DFT results

We ran hybrid DFT (HSE06) on Na$_{2}$O$_{9}$Te$_{4}$ (P$\bar{1}$, #2) and found that its volume is 16.3 Å³/atom. In experiments on Na2O9Te4 (Pccn), the volume is 15.48 Å³/atom (298 K, diffraction).
We ran r2SCAN+rVV10 on Sm2(CN2)3 (C2/m) and found that its volume is 13.4 Å³/atom.
We ran DFT (r2SCAN) on Nb$_{6}$Sn$_{6}$Tb (P6/mmm, #191) and found that its volume is 21.4 Å³/atom. Measurements on Nb6Sn6Tb (P6/mmm) find a volume of 21.12 Å³/atom (293 K, diffraction).
We ran r2SCAN+rVV10 on Sr3Lu4O9 (R3) and found that its volume is 15.2 Å³/atom.
When ClN$_{36}$Zr$_{30}$ (Cm, #8) (nonmagnetic calculation) is calculated with DFT (r2SCAN), the volume is 12.9 Å³/atom.
We ran HSEsol on BaMg$_{11}$Se$_{24}$Zn$_{12}$ (Pm, #6) and found that its volume is 24.6 Å³/atom.
We ran DFT (r2SCAN) on B$_{2}$BaGe$_{2}$Na$_{4}$O$_{30}$Si$_{10}$ (P$\bar{1}$, #2) and found that its volume is 11.8 Å³/atom.
We ran DFT (r2SCAN) on FeZr$_{2}$ (I4/mcm, #140) (nonmagnetic calculation) and found that its volume is 18.6 Å³/atom. Experimentally, FeZr2 (I4/mcm) has a volume of 19.01 Å³/atom (diffraction).
When Pt3Bi4Te2 (P31m) is calculated with r2SCAN+rVV10, the volume is 26.3 Å³/atom.
We ran r2SCAN+rVV10 on LiTlTe2 (I-42d) and found that its volume is 33.6 Å³/atom.
When As$_{3}$Ga$_{3}$Ti$_{10}$ (P$\bar{6}$2m, #189) is calculated with DFT (r2SCAN), the volume is 16.0 Å³/atom.
When Cs$_{2}$O$_{9}$Ti$_{4}$ (C2/m, #12) is calculated with hybrid DFT (HSE06), the volume is 15.1 Å³/atom.
When GdZn$_{3}$ (Pnma, #62) is calculated with DFT (r2SCAN), the volume is 18.3 Å³/atom.
When CuDyIn (P$\bar{6}$2m, #189) is calculated with DFT (r2SCAN), the volume is 20.7 Å³/atom.
We ran DFT (r2SCAN) on FeZn (Pm$\bar{3}$m, #221) (nonmagnetic calculation) and found that its volume is 11.5 Å³/atom.
We ran r2SCAN0 on Zr15TiO32 (P1) and found that its volume is 11.0 Å³/atom.
We ran r2SCAN+rVV10 on PtSr$_{2}$Zn (R3m, #160) and found that its volume is 32.5 Å³/atom.
We ran DFT (r2SCAN) on La6Zn2O10(O2) (Cm) and found that its volume is 16.2 Å³/atom.
When Ag$_{2}$GeNiO$_{4}$ (P2/m, #10) is calculated with r2SCAN+U, the volume is 11.9 Å³/atom.
We ran r2SCAN+rVV10 on F$_{12}$H$_{12}$HfO$_{4}$Ta (P$\bar{1}$, #2) and found that its volume is 10.0 Å³/atom.
When Mg3Rh2Al (Fd-3m) is calculated with DFT (r2SCAN), the volume is 16.7 Å³/atom.
We ran DFT (r2SCAN) on AsKS$_{2}$ (P1, #1) (nonmagnetic calculation) and found that its volume is 28.9 Å³/atom.
We ran DFT (r2SCAN) on AgAuC$_{4}$N$_{4}$ (P2/c, #13) and found that its volume is 19.6 Å³/atom.
We ran r2SCAN+rVV10 on Tm4GeSe3 (I4/mmm) and found that its volume is 22.7 Å³/atom.